Simulation summary

| compound | space group | system | measured | theory | remark | result |
|---|---|---|---|---|---|---|
| SrMg2N2 | P-3m1 | - | - | HSE06 hybrid DFT | - | calculated band gap 2.93 eV |
| Cu2ZnGeTe2S2 | C2 | - | - | HSE06 hybrid DFT | - | calculated min. direct gap 1.02 eV; calculated E_gap with SO coupling 0.92 eV |
| ordered BeGe0.5Si0.5N2 | I-4 | Si monovacancy (V_Si) | - | the study of a defect (r²SCAN, against HSE06's band edges, with one trapped carrier's self-interaction removed) | - | defect formation energy for a midgap Fermi level, minimized over the allowed atomic chemical potentials 7.23 eV |
| ZnTa2N4(100) slab | Fd-3m | - | - | r2SCAN meta-GGA | - | ionization potential (IP) 5.00 eV |
| johannsenite (CaMnSi2O6) | - | - | - | r²SCAN+U+rVV10 | - | net magnetic moment μ 0.00 μB per atom |
| PbMg26Se27 | Fm-3m | - | - | r2SCAN meta-GGA | - | Debye velocity v_D 3.52 km/s; maximum sound velocity over all directions 5.36 km/s; slowest speed of sound in any crystal direction 3.14 km/s; polycrystalline specific acoustic impedance ρv_L 23.3 MRayl; amorphous limit of the lattice thermal conductivity at 300 K from the Cahill model 0.78 W/(m K) |
| Sr16Mn7Mo8AsO48 | P1 | - | - | r²SCAN+U | - | largest atom-resolved magnetic moment 4.17 Bohr magnetons; saturation magnetization 0.00 T; ferromagnetic stabilization energy relative to the lowest competing magnetic order -11 meV per magnetic atom |
| Pu2B3C2 | Cmmm | - | - | r2SCAN meta-GGA | - | bulk modulus K 143 GPa |
| Al12Si | Im-3 | - | - | r2SCAN meta-GGA | - | rigidity modulus 29 GPa; Young modulus 76 GPa |
| dirubidium tetrathiomolybdate | Pnma | - | volume = 30.18 Å³/atom (293 K, diffraction) | r2SCAN meta-GGA | - | atomic volume 30.8 Å³ per atom |
| LaAlGe2O7 | P2_1/c | - | - | r²SCAN+rVV10 | - | formation enthalpy -2.71 eV atom⁻¹ |
| CsBaBi | Pnma | (100) surface | - | r²SCAN+rVV10 | - | ionization potential (IP) 2.24 eV |
| tetradymite-type Sb2Te2Se | - | - | - | the study of doping limits (r²SCAN+rVV10, against HSE06's band edges) | - | n-type doping limit below the conduction band minimum 0.03 eV; E_F − E_V at the p-type doping limit -0.56 eV |
| magnesium hafnate(11-20) slab | R3c | - | - | r2SCAN meta-GGA | - | ionization potential (IP) 6.81 eV |
| Ti4BN3 | Pm-3m | - | - | r2SCAN meta-GGA | - | atomic volume 9.9 Å³ per atom |
| Ga5Ge | Cmmm | (131) surface | - | r2SCAN meta-GGA | - | work function φ 4.24 eV |
| Cu2HgSiTe3S | Cm | - | - | the study of doping limits (r²SCAN+rVV10, against HSE06's band edges) | - | n-type doping limit below the conduction band minimum 0.37 eV; E_F − E_V at the p-type doping limit -0.24 eV; lesser of the p-type doping limit above E_V and the n-type doping limit below E_C -0.24 eV |
| ZrGe2O6 | P-31m | - | - | DD-RSH-CAM with spin-orbit coupling | - | calculated excess of the smallest direct bandgap over the fundamental bandgap at the DD-RSH-CAM level 0.18 eV |
| Ti3Sn7O20 | Cmmm | - | - | HSE06 hybrid DFT | - | calculated min. direct gap 3.70 eV; calculated E_gap with SO coupling 3.70 eV |
| MgZr3N4 | I4/mmm | Sc as a dilute alloying solute | - | r2SCAN meta-GGA | - | Sc solution energy E_sol -3.50 eV; Sc solution enthalpy at saturation -0.01 eV; change in supercell volume due to one Sc atom 1.7 Å³ |
| PmBi2 | Pnma | - | - | HSE06 hybrid DFT | 4f levels left out | calculated band gap 0.00 eV |
| cobaltous perchlorate | R-3 | - | - | r2SCAN meta-GGA | - | interlayer sliding barrier 1.57 meV/Å^2; sliding energy barrier (higher value if there are two interlayer gaps) 1.57 meV/Å^2 |
| IrSiTe | Pbca | - | - | r2SCAN meta-GGA | - | atomic volume 19.2 Å³ per atom |
| Sc8OsSi7O28 | Cm | - | - | r²SCAN0 | - | formation enthalpy -3.33 eV atom⁻¹ |
| trifluorobromomethane | Cmc2_1 | - | - | r²SCAN+rVV10 | - | calculated band gap 5.30 eV |
| quartz-type BPO4 | P3121 | - | - | r²SCAN+rVV10 | - | rigidity modulus 90 GPa; Young modulus 208 GPa |
| V72CuGe23N24 | Fmm2 | - | - | r2SCAN meta-GGA | - | formation enthalpy -0.80 eV atom⁻¹ |
| AuSbTe | C2/c | - | - | r²SCAN+rVV10 | - | formation enthalpy -0.12 eV atom⁻¹ |
| Ag2InGaTe2Se2 | C2 | - | - | r²SCAN+rVV10, with faces that a learned potential relaxed and DFT didn't | - | energy of formation of a 5 nm nanocrystal based on surface slabs optimised with an ML potential instead of DFT -0.295 eV atom⁻¹ |
| MnGa3(NO2)4(NO3)16(10-1) slab | P1 | - | - | r²SCAN+rVV10 | perhaps lowered by a distortion | surface formation energy 0.25 J/m2 |
| Ce2FeO5 | Pnma | - | - | r²SCAN+U | - | bulk modulus K 147 GPa |
| Mg3VIn8Sn4As16 | Cm | - | - | r²SCAN+rVV10 | - | bulk modulus K 58 GPa |